DFT results

B2 CoAl by DFT (LDA) -> ΔEf -0.69 eV per atom; vs experiment: formation enthalpy -108 kJ/mol (give or take 0.03, by calorimetry, though another measurement gave -0.694 eV)
InGa₂AlTe₄ [P3m1, No. 156] by PET-OMat-S+D3(BJ) (machine-learned potential) -> ΔEf -0.29 eV per atom
CaZnNI [R3m] by PET-OMat-S (machine-learned potential) -> ΔEf -0.60 eV per atom
Sr₂CaPb₃O₉ [Cmmm, No. 65] by SevenNet-0 (machine-learned potential) -> ΔEf -1.61 eV per atom
Cr₃Ge [Pm-3m, No. 221] by DFT-PBE -> ΔEf 0.22 eV per atom
B3P2Sb [Cmc21] by DFT (LDA) (remark: doubtful: it includes the strain energy of another functional's geometry) -> ΔEf -0.07 eV per atom
NbNiAl₂ [I4/mmm, No. 139] by DFT-PBEsol -> ΔEf -0.16 eV per atom
CdHgZn2S4 [P1], P1 order with 54% unlike pairs by DFT-PBEsol -> ΔEf -0.59 eV per atom
NbCrCN [P3m1, No. 156] by DFT-PBE -> ΔEf -0.37 eV per atom
Fe₇Co [Immm, No. 71] by MACE-MPA-0 (machine-learned potential) -> ΔEf -0.02 eV per atom
MoSi₃C₄ [P3m1, No. 156] by TPSS (remark: doubtful: it includes the strain energy of another functional's geometry) -> ΔEf -0.02 eV per atom
B₄AlNAs₄ [R3m, No. 160] by BLYP (remark: doubtful: it includes the strain energy of another functional's geometry) -> ΔEf -0.26 eV per atom
AlB₅As₆ [Amm2, No. 38] by r²SCAN+rVV10 (remark: doubtful: it includes the strain energy of another functional's geometry) -> ΔEf 0.38 eV per atom
In₃GaSe₃S [P3m1, No. 156] by PET-OMat-S+D3(BJ) (machine-learned potential) -> ΔEf -0.52 eV per atom
VNbS4, sheet by DFT-PBE -> ΔEf -0.97 eV per atom
WReS3Se [P3m1] by MACE-MPA-0 (machine-learned potential) (remark: doubtful: it includes the strain energy of another functional's geometry) -> ΔEf -0.48 eV per atom